First-principles data

- CuGaCr4S8 [F-43m]: HSE largest spin moment on one atom 3.057 μB; vs experiment: ordered moment 2.47 μB (for Cr, 2 K, powder neutron diffraction)
- monoclinic Hf$_{2}$TiVO$_{8}$ [Cm], biaxial ε$_{∥}$ = -2%, (100) plane: GGA-PBEsol largest spin moment on one atom 0.715 μB, energy relative to the unstrained cell 8.586 meV/atom, mean in-plane stress, positive in tension -5.367 GPa
- triclinic Li$_{2}$NiW$_{2}$O$_{8}$ [P$\bar{1}$], biaxial ε$_{∥}$ = -0.5%, (010) plane: GGA-PBE largest spin moment on one atom 1.633 μB; vs experiment: unstrained Li2NiW2O8 (triclinic, P-1): ordered moment 1.8 μB (for Ni, 1.5 K, neutron powder diffraction)
- orthorhombic MnSe [Pmc2$_{1}$], uniaxial strain ∥ [100]: -3%: revPBE largest spin moment on one atom 3.830 μB